Simulation summary

With r2SCAN-L, we obtain for ZnNi2Ca2 in Immm, no. 71 (remark: doubtful: it includes the strain energy of another functional's geometry) a formation enthalpy of -0.25 eV/atom. Calculations on a sheet of Cu2Sb2Se5 in C2/m (1 layer) with r2SCAN+D3(BJ) yield a formation enthalpy of -0.09 eV/atom. With r2SCAN+D3(BJ), we obtain for beta-PtO2 a formation enthalpy of -0.64 eV/atom. As measured, PtO2 (phase not stated) has a formation enthalpy of -134 kJ/mol (298 K). With HSE, we obtain for CuPdBiSe3 in P212121 a formation enthalpy of -0.42 eV/atom. Calculations on SnAg3 in I4/mmm, no. 139 with DFT-LDA (remark: doubtful: it includes the strain energy of another functional's geometry) yield a formation enthalpy of 0.03 eV/atom. In experiments on SnAg3 (Pmmn), the formation enthalpy is -18.8 kJ/mol, or -0.0486 eV per atom (extrapolated from measurements at 327 to 427 K, at 298 K, by electromotive force measurements). Calculations on CrW in Imma, no. 74 with OFR2 (remark: doubtful: it includes the strain energy of another functional's geometry) yield a formation enthalpy of 0.09 eV/atom. Calculations on PtCo4Ru2GeSi4 in I4mm, no. 107 with r²SCAN (remark: doubtful: it includes the strain energy of another functional's geometry) yield a formation enthalpy of -0.32 eV/atom. Calculations on InZn2Y8 in C2/m, no. 12 with DFT-LDA (remark: doubtful: it includes the strain energy of another functional's geometry) yield a formation enthalpy of -0.18 eV/atom. With r2SCAN-L, we obtain for B1 NpTe (remark: doubtful: it includes the strain energy of another functional's geometry) a formation enthalpy of -1.03 eV/atom. Calculations on VAg2BaSeS3 in P1, no. 1 with GGA-PBEsol yield a formation enthalpy of -0.84 eV/atom. Calculations on LaTeO in Cmce, no. 64 with SevenNet-0 (machine-learned potential) yield a formation enthalpy of -2.49 eV/atom. With HSE, we obtain for CuPd5AuSn in Amm2 a formation enthalpy of -0.41 eV/atom.